First-principles data

Experiment gives AlWO4 (C2/m) a volume of 9.78 Å³/atom (diffraction). We ran r²SCAN+rVV10 on AlWO4 (space group C2/m) and found that its volume per atom is 9.8 A^3/atom.

We ran HSE06 with spin-orbit coupling where it matters, averaged at 300 K, over all directions on Cu2MgSiSe4 (space group I-42m) and found that its ⟨m_h*⟩ (HSE06) is 0.84 m₀.

When tetragonal TlLa2O2 (space group I4/mmm) is calculated with r²SCAN, the crystal density is 7.22 g/cm^3, the decomposition energy (negative if stable) is -23 meV atom⁻¹ and the cohesive energy E_c is 5.79 eV atom⁻¹.

We ran r²SCAN+rVV10 on orthorhombic Mg2ZnTe3 (space group Pnnm) and found that its bulk elastic modulus is 40 GPa.

Experiment gives Na2CrO4 (Cmcm) a density of 2.723 g/cm³ (given as specific gravity). We ran revTPSS on orthorhombic Na2CrO4 (space group Cmcm) and found that its crystal density is 2.73 g/cm^3.

When triclinic Ag16RhB15O32 (space group P1) is calculated with r²SCANh, the volume per atom is 14.3 A^3/atom.

When tetragonal Ba4Sr4Ca4H5F19 (space group P-42m) (start: r²SCAN) is calculated with GW (G₀W₀@r²SCAN), the calculated bandgap is 6.45 eV.

When rhombohedral In2SbSe2 (space group R-3m) is calculated with r²SCAN+rVV10, the volume per atom is 30.7 A^3/atom.

We ran HSE06 on CsAlTiO4 (space group Pna21) and found that its calculated minimum direct band gap is 6.22 eV and its calculated E_gap with SO coupling is 6.22 eV.

We ran HSE06 on cubic Lu2Ge2O7 and found that its calculated bandgap is 5.19 eV.

When hexagonal ordered Ba0.5Sr0.5As(10-10) surface (space group P-62m) is calculated with r²SCAN (remark: on (10−10), with the saddle 0.27 eV below the gas), the ΔE‡_diss from NH3(g) (r²SCAN) is 0.00 eV.

As measured, Bi2OS2 (P4/nmm) has an optical gap of 0.99 eV (from a Tauc plot that assumes a direct transition, at an unstated temperature, by diffuse reflectance, on a powder). When Bi2OS2 (space group Cmcm) is calculated with r²SCAN+D4, the calculated bandgap is 1.09 eV.